Calculated properties

When orthorhombic CsAgCdSe2 [Cmme] is calculated with r2SCAN, the mean atomic volume is 31.5 Å3/atom.
When trigonal silver aluminium selenide [P3m1] is calculated with HSE03, the mean atomic volume is 21.4 Å3/atom. Measurements on AgAlSe2 (I-42d) find a volume of 23.83 Å³/atom (diffraction).
We ran HSE06 on Y2SbTe [R-3m] and found that its mean atomic volume is 29.3 Å3/atom.
When tetragonal digallium pentatelluride [I4/m] (-2.4% biaxial strain in the (001) plane) is calculated with PBEsol, the mean atomic volume is 28.7 Å3/atom.
When cubic ordered Zr0.75Ti0.25O2 [P-43m] (+1.6% biaxial strain in the (001) plane) is calculated with AM05, the mean atomic volume is 11.0 Å3/atom.
When tetragonal Li2BaSbP [I4mm] is calculated with r2SCAN, the mean atomic volume is 23.5 Å3/atom.
We ran HSE06+D3(BJ) on 1T-PtS2 [P-3m1] (at 4.5 GPa) and found that its mean atomic volume is 15.7 Å3/atom. Experiment gives PtS2 (P-3m1) at ambient pressure a volume of 18.26 Å³/atom (diffraction).
When rhombohedral Te2P2S [R-3m] is calculated with HSE06+D3, the mean atomic volume is 22.6 Å3/atom.
When beta-zirconium monosilicide [Cmcm] (+2% biaxial strain in the (010) plane) is calculated with r2SCAN, the mean atomic volume is 18.2 Å3/atom. Experiment gives unstrained ZrSi (Cmcm) a volume of 17.49 Å³/atom (diffraction).
When monoclinic ordered Fr2Se0.5S2.5 [Cm] is calculated with PET-MAD-S 1.6 (machine-learned potential), the mean atomic volume is 37.7 Å3/atom.
When rhombohedral YNiAuZn [R3m] is calculated with MS-PBEl, the mean atomic volume is 18.4 Å3/atom.
When tetragonal Al4SnSb [P4/mmm] is calculated with vdW-DF2, the mean atomic volume is 26.0 Å3/atom.